At the WC level, NiPd5Cd2 in I4/mmm shows a density of states within about 0.2 eV of the Fermi level of 1.002 states/eV per atom, a spin polarisation near the Fermi level of -32.52 % and a largest spin moment on one atom of 0.690 μB.
According to DFT (PBEsol), Ce1 Cu2 Mg1 in P6$_3$/mmc (remark: doubtful: the average over energy may be far from the value at the Fermi level itself, and can even change the other way) has a density of states within about 0.2 eV of the Fermi level of 1.858 states/eV per atom.
According to r²SCAN+D3(BJ), TaPt4S7Se3 in P3m1 (+4.5% shear strain between [1-100] and [0001]) has a density of states within about 0.4 eV of the Fermi level of 0.193 states/eV per atom, an energy relative to the unstrained cell of 2.111 meV/atom and a shear stress of 0.693 GPa.
According to DFT (PBEsol), Li8 O8 Sn1 Ti1 in Amm2 has a calculated smallest direct gap of 3.399 eV.
According to r2SCAN meta-GGA, O6 Pt1 Sn1 Sr2 in Fm$\bar{3}$m has a volume of 13.0 Å³ per atom.
According to DFT (PBEsol), Al3 As4 In1 in Pc has an energy relative to the Pmm2 order of 0.806 meV/atom.
At the MACE-MPA-0 (machine-learned potential) level, Mo1 Ni2 Ru3 in Amm2 (uniaxial strain ε = +1% along [100]) shows a volume of 13.4 Å³ per atom.
According to HSE06+D3, C$_{16}$H$_{10}$ZnN$_4$O$_2$ in P$\bar{1}$ (uniaxial strain ε = +2.4% along [100]) has a lattice constant a of 3.957 Å, a lattice constant b of 8.299 Å, a lattice constant c of 10.40 Å, a density of 1.781 g/cm³, a mean distance to the nearest neighbour of 1.194 Å and a shortest distance from H to its first shell of neighbours of 1.081 Å.
According to DFT (PBEsol), Fe4 Ni3 in I4/mmm has a density of 8.594 g/cm³, a mean distance to the nearest neighbour of 2.426 Å, a lattice constant a of 2.918 Å, a lattice constant c of 18.13 Å and a mean distance from the Ni site to its 8 nearest neighbours of 2.437 Å.
At the MACE-MPA-0 (machine-learned potential) level, FePtO3 in R-3 (remark: not the ground state) shows a lowest optical phonon at the zone centre (negative if imaginary) of 112.3 cm⁻¹.
According to DFT (PBEsol), FePt6In in P4/mmm (remark: doubtful) has a magnetocrystalline anisotropy (positive for an easy axis) of -0.125 meV/atom and a magnetocrystalline anisotropy per volume (positive for an easy axis) of -1.320 MJ/m³.
At the PBEsol+U+SOC level, Ag1 Gd1 O1 S1 in P4/nmm shows a calculated band gap of 1.05 eV.
At the HSE06 hybrid DFT level, Co2 Cr1 in Pnma shows a calculated band gap of 0.00 eV.
According to DFT (PBEsol), Cu4 Fe2 Ga1 In1 in P4/mmm (keeping the Fe$_2$Rh$_4$InGa lattice) has a calculated band gap of 0.00 eV.
At the r2SCAN meta-GGA level, Ba2CdS3 in P-3m1 shows a bulk modulus of 53 GPa.
According to r2SCAN meta-GGA, Cu1 Nb2 Sb3 in P$\bar{4}$m2 has a density of 8.577 g/cm³, a mean distance to the nearest neighbour of 2.791 Å, a lattice constant a of 3.762 Å, a lattice constant c of 8.409 Å and a mean distance from the Nb site to its 9 nearest neighbours of 2.883 Å.
In the lab, unstrained ZrH (P42/mmc) shows a volume of 13.01 Å³/atom (diffraction). According to rSCAN, gamma-zirconium monohydride (+1.6% equibiaxial strain in (001)) has a volume of 13.3 Å³ per atom.
According to DFT (PBEsol), Ca1 Gd3 Se4 in Cmmm (remark: not the ground state) has a formation energy of -1.95 eV per atom.
According to HSE03, Au1 Mn1 Ni4 in P$\bar{1}$ (keeping the MnPd$_4$Au lattice) has a magnetic moment of 0.55 μB per atom.
According to DFT (PBEsol), Bi2 Ca1 Ga2 in P6$_3$/mmc has a density of states within about 0.2 eV of the Fermi level of 0.076 states/eV per atom, a shear modulus (Hill average) of 22.20 GPa, a Young's modulus (Hill average) of 56.35 GPa, an elastic constant C11 of 73.59 GPa, an elastic constant C12 of 29.14 GPa and an elastic constant C13 of 24.88 GPa.
According to HSE06 hybrid DFT, Pd1 Ta1 in Pm$\bar{3}$m has a volume of 16.5 Å³ per atom.
According to PBEsol+SOC, Co1 Fe4 In2 in R$\bar{3}$m (uniaxial strain ε = +1.5% along [0001]) has a density of states within about 0.2 eV of the Fermi level of 0.677 states/eV per atom, a largest spin moment on one atom of 2.428 μB and a largest orbital moment on one atom, in size of 0.059 μB.
According to PET-OMat-S (machine-learned potential), Ga2 Mo3 in P4/mbm has an elastic constant C11 of 184.0 GPa, an elastic constant C12 of 274.5 GPa, an elastic constant C13 of 147.0 GPa, an elastic constant C33 of 278.9 GPa and an elastic constant C44 of 120.7 GPa.
According to MACE-MPA-0 (machine-learned potential), O8 P2 Ti1 Zn1 in C2/m has a bulk modulus of 44 GPa.